Calculated properties

wolframite nickel tungstate / RPBE / static dielectric constant: 21.2; vs lab value: static permittivity 13.3 (wolframite, ceramic, microwave frequency)
Rb2CuCl4 (Cmce) / LAK / heat of formation: -1.75 eV atom⁻¹
Ni2VGa (Fm-3m) / BEEF-vdW / mean atomic volume: 12.4 Å^3/atom; vs lab value: volume 12.23 Å³/atom (diffraction)
europium(II,III) sulfide (I-43d) / r²SCAN+rVV10 / calculated bandgap energy: 0.00 eV; vs lab value: optical gap 1.7 eV (Th3P4 type, optical absorption edge)
potassium sulfide (Fm-3m) / PBE+D3 / a-axis length: 7.334 angstrom; vs lab value: a = 7.406 Å (cubic)
NaAsS2 (P21/c) / SCAN / mean atomic volume: 23.2 Å^3/atom; vs lab value: volume 23.13 Å³/atom (diffraction)
roquesite (copper indium sulfide) / revPBE+D3 / mean atomic volume: 20.7 Å^3/atom; vs lab value: volume 21.04 Å³/atom (diffraction)
aluminum antimonide / BEEF-vdW / G<sub>iso</sub>: 29.1 GPa / orientation-averaged Young's modulus: 72.5 GPa / orientation-averaged Poisson's ratio: 0.247 / stiffness matrix element C11: 75.2 GPa / stiffness matrix element C12: 34.0 GPa / stiffness matrix element C13: 34.0 GPa; vs lab value: shear modulus 33 GPa (polycrystal, 298 K), Young's modulus 79.4 GPa (zincblende, isotropic polycrystal average), Poisson's ratio 0.26 (polycrystal, 298 K), C11 89.4 GPa (cubic ZnS structure), C12 44.3 GPa (300 K)
C15 Pt<sub>2</sub>Tm / r²SCAN+D4 (remark: 4f moments left out) / net spin moment: 0.00 μB/atom
Bi2MoO6 (P21/c) / r²SCAN0 / mean atomic volume: 15.1 Å^3/atom; vs lab value: Bi2MoO6 (Pca21): volume 13.64 Å³/atom (diffraction)
alpha-zirconium (P6<sub>3</sub>/mmc) / HSE06+D3 / Debye temperature (Θ<sub>D</sub>): 331 K; vs lab value: Debye temperature 291 K (low-temperature value)
Heusler HfRu<sub>2</sub>Sn (Fm-3m) / PBE0 / calculated bandgap energy: 0.94 eV
C14 LaOs<sub>2</sub> / vdW-DF3-opt2 / site-resolved spin magnetic moment of Os: 0.00 μ_B
LaVI5O16 (P21/c) / PBE+D3 / mean atomic volume: 15.4 Å^3/atom; vs lab value: volume 15.52 Å³/atom (293 K, diffraction)
CsGdCdSe3 (Cmcm) / PBE+D3 / mean atomic volume: 31.2 Å^3/atom; vs lab value: volume 31.48 Å³/atom (153 K, diffraction)
β-barium orthotitanate / r²SCAN+rVV10 / a-axis length: 6.100 angstrom / lattice constant b: 7.652 angstrom / unit-cell parameter c: 11.813 angstrom / unit cell parameter beta: 117.50 degrees